| formula | symmetry | system | theory | remark | result | lab value |
|---|---|---|---|---|---|---|
| Cs6K6Ge8Ta6Si4O45 | P3 | - | DFT-r2SCAN | - | net moment 0.0 μB per atom | - |
| Ti8C2N3 | #166 | - | DFT-r2SCAN | - | bulk modulus 199 GPa | - |
| ZnV2O6 | #12 | - | DFT-r2SCAN | - | volume 12 Å³ per atom | ZnV2O6 (C2): volume = 11.07 Å³/atom (diffraction) |
| TlLaCu6Al8O24 | #200 | - | DFT-r2SCAN | - | energy of formation -2.2 eV per atom | - |
| Cu2Ge2WSe4S4(101) surface | #111 | - | DFT-r2SCAN | perhaps lowered by a distortion | surface energy 0.3 J/m² | - |
| GeTeSe | I212121 | - | DFT-HSE06 | - | computed least direct gap 1.48 eV; computed band gap with spin-orbit coupling 1.18 eV | - |
| RbGa2Ge | #139 | - | r2SCAN+rVV10 | - | bulk modulus 26 GPa | - |
| Bi2MgS4 | Fd-3m | (211) surface | DFT-r2SCAN | - | surface energy 0.4 J/m² | - |
| AlSi12C12NH | #164 | - | DFT-r2SCAN | - | net moment 0.0 μB per atom | - |
| LuMgAlSiO6 | #7 | - | DFT-r2SCAN | - | density 6.40 g/cm³; energy above competing phases 128 meV/atom; cohesive energy 6.37 eV/atom | - |
| AlGe2AsO8 | #65 | - | DFT-r2SCAN | - | volume 9 Å³ per atom | - |
| BiCuOS(102) surface | #129 | - | DFT-r2SCAN | - | surface energy 0.5 J/m² | - |
| CaGe4 | #164 | - | DFT-r2SCAN | - | energy of formation -0.3 eV per atom | - |
| Li4Ho3ScTe8 | #166 | - | r2SCAN+rVV10 | 4f moments left out | net moment 0.0 μB per atom | - |
| Ru2Nb3O10 | #136 | - | SCAN | - | energy of formation -2.3 eV per atom | - |
| clinopyroxene NaCrGe2O6 | - | - | r2SCAN+U | - | energy of formation -2.1 eV per atom | - |
| Li2Mo2O7(01-1) surface | #2 | - | r2SCAN+U+rVV10 | - | surface energy 0.6 J/m² | - |
| GaS(0001) surface | #166 | - | r2SCAN+rVV10 | - | surface energy 0.1 J/m² | - |
| MgTa10O26 | Pc | - | DFT-HSE06 | - | computed band gap with spin-orbit coupling 3.99 eV | - |
| IrPd12Pt12Cu7 | P4/mmm | - | DFT-r2SCAN | - | energy of formation -0.1 eV per atom | - |
| CoNiB | #127 | - | DFT-r2SCAN | - | volume 9 Å³ per atom | - |
| Mn2Sc3AlO8 | #198 | - | r2SCAN+U | - | volume 12 Å³ per atom | - |
| Ba2Cu2Ga(310) surface | #71 | - | DFT-PBEsol | - | work function 2.6 eV | - |
| perovskite CdVO3 | Pnma | - | DFT-r2SCAN | - | volume 11 Å³ per atom | - |
| ordered BeSiSb0.25As1.75 | #1 | - | DFT-HSE06 | - | computed band gap 1.3 eV | - |
| HgIr2Se4 | #10 | - | DFT-r2SCAN | - | volume 25 Å³ per atom | - |
| CaCu2SnSe4(100) surface | #82 | - | DFT-r2SCAN | - | surface energy 0.5 J/m² | - |
| SnH6C2P2O6 | #148 | - | DFT-HSE06 | - | computed least direct gap 6.67 eV | - |
| Hg2Mo3I7Br | P-1 | - | DFT-HSE06 | - | computed least direct gap 2.49 eV | - |
| TiSn2 | #70 | - | DFT-r2SCAN | - | net moment 0.0 μB per atom | - |
| Sc2HfN3 | #164 | neutral nitrogen-site vacancy, nitrogen-rich environment | DFT-r2SCAN | - | defect formation energy 4.4 eV | - |
| Ta7W | #229 | - | r2SCAN+rVV10 | - | volume 18 Å³ per atom | - |